Calculated properties

Task: estimate the PBE+D3(BJ) result for ZrPtS4 (C2/m).
Answer: K_0 39 GPa

Q: What does GGA-PBEsol give for LaAg (Pm-3m)?
A: The K_0 is 58 GPa.
In experiments on it, the bulk modulus is 48.9 GPa (270 K, from measured elastic constants).

Q: What does SevenNet-0 (machine-learned potential) give for CoPt3GeSi3 (Pm)?
A: The K_0 is 164 GPa.

Task: estimate the PET-OMAD-S (machine-learned potential) result for Ge3Si3N8 (P3).
Answer: K_0 197 GPa